At the r²SCAN level, tetragonal BaO2 (space group I4/mmm) shows a CBM effective mass of 0.54 m_0. According to PBEsol, fluorite calcium fluoride (under 4 GPa pressure) has a CBM effective mass of 0.55 m_0. At the WC level, Sr$_{2}$ZnAs$_{2}$ (space group I4/mmm, No. 139) shows a CBM effective mass of 0.17 m_0. At the PBE level, zinc-blende gallium phosphide (+1.6% biaxial strain parallel to (001), zero out-of-plane strain) shows a CBM effective mass of 0.33 m_0. Measurements on unstrained GaP (zincblende, F-43m) find an electron mass of 0.35 m_e. At the PBEsol level, bismuth oxyselenide (space group I4/mmm, No. 139) shows a CBM effective mass of 0.16 m_0. Experimentally, Bi2O2Se (I4/mmm) has an electron mass of 0.17 m_e (tetragonal anti-ThCr2Si2 type, single crystal, in the basal plane, Shubnikov-de Haas). At the PBEsol level, pyrite-type ruthenium disulfide shows a CBM effective mass of 0.34 m_0. At the LDA level, Al$_{2}$GaP$_{2}$As (space group I-4m2, No. 119) (remark: doubtful) shows a CBM effective mass of 0.34 m_0. At the r²SCAN level, Na$_{4}$IF$_{3}$ (space group Pm-3m, No. 221) shows a CBM effective mass of 0.47 m_0. According to PBE+D4, zinc-blende aluminum arsenide (space group F-43m, No. 216) has a CBM effective mass of 0.32 m_0. Experiment gives it an electron mass of 0.71 m_e (low temperature). According to PW91, ordered Mg$_{0.5}$Zn$_{0.5}$O (space group P-4m2, No. 115) (biaxially strained by -1.6% in the (100) plane) has a CBM effective mass of 0.26 m_0. At the PBEsol level, K2Te (space group Fm-3m) (+1% biaxial strain in the (001) plane) shows a CBM effective mass of 0.29 m_0. At the PBE+D3 level, cubic lithium iodide (biaxially strained by +1.5% in the (001) plane) shows a CBM effective mass of 0.29 m_0. At the PBE level, antifluorite lithium selenide (space group Fm-3m, No. 225) shows a CBM effective mass of 0.37 m_0. At the revPBE level, In2AlN3 (space group P-3m1) (+2.4% uniaxial strain along [0001], other dimensions held) shows a CBM effective mass of 0.15 m_0. According to TASK, Ca$_{2}$PI (space group R-3m, No. 166) (remark: doubtful) has a CBM effective mass of 0.47 m_0. According to LDA (VWN), wurtzite beryllium sulfide has a CBM effective mass of 0.41 m_0.